1. KGaGeS4 (I-4), on the lattice of KGaSnS4: hybrid DFT (HSE06) wavenumber of the lowest-lying optical phonon at the Brillouin zone centre (negative if imaginary) 71.87 cm-1
2. Al3As5B2 (R3m, #160): LAK calculated smallest direct gap 0.986 eV
3. In3MgSr (I-4m2, #119): DFT (PBEsol) ρab (phonon-limited, 300 K) 16.95 micro-ohm cm, phonon resistivity ρph parallel to c at room temperature 34.68 micro-ohm cm, electron-phonon coupling constant λ 0.315, mean free path of electrons at room temperature 12.52 nm
4. fluorite CdF2 (Fm-3m), -0.75% uniaxial strain along [111]: DFT (r2SCAN) (remark: doubtful: two programs disagree under PBEsol) lattice thermal conductivity (κxx + κyy + κzz)/3 at room temperature 5.143 W/m·K, in-plane (⊥ c) lattice thermal conductivity at room temperature 5.058 W/m·K, lattice contribution to the c-axis thermal conductivity at room temperature 5.314 W/m·K, orientation-averaged phonon thermal conductivity at room temperature for isotopically pure material 5.162 W/m·K; vs expt.: unstrained CdF2 (Fm-3m): thermal conductivity 4.3 W/(m K) (300 K), thermal conductivity 4.4 W/(m K) (300 K, steady-state longitudinal heat flow)